Calculated properties

| formula | symmetry | system | functional | remark | bulk modulus B [GPa] | expt. |
|---|---|---|---|---|---|---|
| Al3PAs2 | P3m1 | - | PET-MAD-S 1.6 (machine-learned potential) | - | 71 | - |
| NbP | Fm-3m | - | PBEsol | - | 184 | NbP (I41md): bulk modulus = 207 GPa (synchrotron XRD in a diamond anvil cell) |
| Cd2BeSSe2 | I-4m2 | - | SevenNet-l3i5 (machine-learned potential) | - | 55 | - |
| Mg3CuO4 | Pm-3m | with the lattice vectors of Mg3CdO4 | r2SCAN | - | 95 | - |
| InBeAs | P63/mmc | - | PBEsol | doubtful | 58 | - |
| Ti2FePt3 | R-3m | - | MACE-MPA-0 (machine-learned potential) | - | 198 | - |
| AuGaO2 | P63/mmc | with the lattice vectors of AgGaO2 | PBE | - | 152 | - |
| In2AlP2As | I-4m2 | - | PBEsol | - | 69 | - |